First-principles data

Q: What does DFT-PBE give for Al₂CuRu (No. 123)?
A: The V/N is 13.5 Å³/atom.

Q: What does DFT-PBEsol give for ScLu₂YO₆ (No. 146) ((11-20) in-plane biaxial strain of -0.5%)?
A: The total energy per atom referenced to zero strain is 0.648 meV atom⁻¹ and the mean in-plane normal stress in the tension-positive convention is -1.221 GPa.

Task: estimate the DFT-r2SCAN result for WZnO₃ (No. 167).
Answer: DOS within ~0.2 eV of E_F 0.446 states/eV per atom

Task: estimate the rev-vdW-DF2 result for MnOF (Pnma) (-0.5% biaxial strain in the (100) plane).
Answer: longest Mn bond length in the first coordination shell 2.095 Å and out-of-plane strain ε_⊥ for the (100) orientation 0.488 %

Task: estimate the AM05 result for GaTaO4 (I41/amd).
Answer: calculated band gap E_g 3.65 eV
In experiments on GaTaO4 (P2/c), the band gap is 4.61 eV (powder, diffuse reflectance).

Q: What does DFT-r2SCAN give for Zn₂CdTe₃ (No. 20) ((100) in-plane biaxial strain of +0.75%)?
A: The V/N is 30.8 Å³/atom.

Q: What does PET-OMat-S (machine-learned potential) give for Ti₂ZrBa₃O₉ (No. 123) (sheared by +3% between the [100] and [001] axes)?
A: The total energy per atom referenced to zero strain is 4.020 meV atom⁻¹ and the shear stress is 3.107 GPa.

Q: What does DFT-PBEsol give for AlIn₂Sc₃N₆ (No. 156) (+1.5% biaxial strain in (0001), no Poisson relaxation)?
A: The CBM effective mass is 0.38 m0.

Q: What does SevenNet-0 (machine-learned potential) give for ZnTe (F-43m)?
A: The VRH shear modulus G is 15.70 GPa, the modulus of elasticity (Hill average) is 41.96 GPa, the C11 is 55.94 GPa, the C12 is 36.15 GPa, the C44 is 21.40 GPa and the isotropic Poisson ratio (VRH) is 0.336.
In experiments on ZnTe (F-43m), the shear modulus is 23.5 GPa, the Young's modulus is 61.3 GPa (bulk sample, nanoindentation), the C11 is 71.3 GPa (300 K), the C12 is 40.7 GPa (cubic), the C44 is 31.2 GPa (300 K) and the Poisson's ratio is 0.31.

Task: estimate the DFT-PBEsol result for wurtzite gallium(III) arsenide (lattice fixed to that of AlAs).
Answer: nearest-neighbor distance averaged over all atoms 2.458 Å and Ga-site bond length averaged over the 4 nearest neighbours 2.460 Å

Task: estimate the DFT-PBE result for a 2D sheet of GaSbSe₃ (remark: doubtful).
Answer: CBM depth below vacuum 5.01 eV

Task: estimate the WC result for ZnMn2Se4 (Fd-3m) (remark: doubtful: it includes the strain energy of another functional's geometry).
Answer: formation energy -0.46 eV per atom